Calculated properties

r²SCAN predicts that CsRbTeF6 (P3) (-1% biaxial strain in the (0001) plane) (remark: without LO-TO splitting) has a highest-frequency Γ mode without LO–TO splitting of 524 1/cm.
rSCAN gives Li₃NbSe₂Te₂ (Cmm2) a theoretical band gap of 1.93 eV.
rVV10 gives ordered MoS₀.₅Se₀.₅Te (Pm) (on the lattice of Ti2SSeTe2) a DOS within ~0.2 eV of EF of 0.488 states/eV per atom.
HSE06 gives CuCdAlS₃ (Cm) (+2% biaxial strain in the (001) plane, other dimensions held) a frequency of the lowest Γ-point optical mode (negative values denote imaginary frequencies) of 64.84 1/cm.
MACE-MPA-0 (machine-learned potential) gives CsBaN3O6 (R3) a bulk modulus of 20 GPa.
PBEsol gives TlGeI₃ (R3̄) (remark: without LO-TO splitting) a highest-frequency Γ mode without LO–TO splitting of 145 1/cm.
PBEsol gives ordered Pd₂Ge₀.₅Si₀.₅ (P4/mmm) an elastic constant C33 of 214.5 GPa, an elastic constant C44 of 42.34 GPa, an orientationally averaged unscreened plasma frequency of 6.685 eV, a free-carrier plasma energy in the ab plane of 5.629 eV, a c-axis Drude plasma frequency of 8.407 eV and a (ρλ)_avg over directions of 11.08 10⁻¹⁶ Ω m².
r²SCAN predicts that Hf₂V₂C₃N (Pmmm) has a cell volume per atom of 10.8 A^3/atom.
r²SCAN predicts that Ca₃InO (Pm3̄m) has a DOS within ~0.4 eV of EF of 0.507 states/eV per atom.
HSE06 predicts that ordered In₀.₈Ga₀.₂As₀.₈Sb₀.₂ (I4̄m2) (-0.75% biaxial strain in the (001) plane) has a cell volume per atom of 28.3 A^3/atom.
r2SCAN+D4 gives ordered BaSe₀.₂₅Te₀.₇₅ (Pmmm) (remark: without LO-TO splitting) a highest-frequency Γ mode without LO–TO splitting of 123 1/cm.
LDA gives Sc₃Pd₂Ni (P4/mmm) (-2% uniaxial strain along [110]) a cell volume per atom of 16.1 A^3/atom.
r²SCAN gives ScGa (P2₁/m) a theoretical band gap of 0.00 eV.
revPBE0 predicts that Ag₂ZnSiO₄ (Pc) (-3% biaxial strain in the (001) plane) has a theoretical lowest direct band-gap energy E_dir of 3.228 eV.
HSE06 gives LiHfPtAl (F4̄3m) a theoretical band gap of 1.83 eV.
r2SCAN-L gives TiMo₃Si₂C₆ (P3m1) (+1.5% uniaxial strain along [0001], other dimensions held) a DOS within ~0.4 eV of EF of 0.450 states/eV per atom, a strain energy per atom of 3.203 meV per atom and a tension-positive uniaxial stress of 5.775 GPa.
PET-MAD-S 1.6 (machine-learned potential) gives B3N2P (I-4m2) (remark: without LO-TO splitting) a highest-frequency Γ mode without LO–TO splitting of 1052 1/cm.
HSE06 predicts that TaVSi2P2 (P4mm) has a theoretical band gap of 0.00 eV.
PET-OMat-S (machine-learned potential) gives LaGe5 (Immm) (+0.75% biaxial strain in the (100) plane) a cell volume per atom of 21.8 A^3/atom.
HISS gives TiMo2S4Se2 (P-3m1) a theoretical band gap of 0.00 eV.
rVV10 predicts that PtAg₃ (Pm3̄m) has a cell volume per atom of 17.5 A^3/atom.
PBEsol gives LaMgGa₂Al (I4̄m2) a bulk modulus of 69 GPa.
SCAN+rVV10 gives BS (R3m) a theoretical band gap of 2.31 eV. When BS (rhombohedral layered r-BS, R-3m) is measured, the band gap is 3.1 eV (powder, 300 K, UV-visible absorption spectroscopy).
PBEsol predicts that Al₃N₂P (P3m1) (+3% shear strain between [0001] and [11-20]) has a frequency of the lowest Γ-point optical mode (negative values denote imaginary frequencies) of 61.56 1/cm.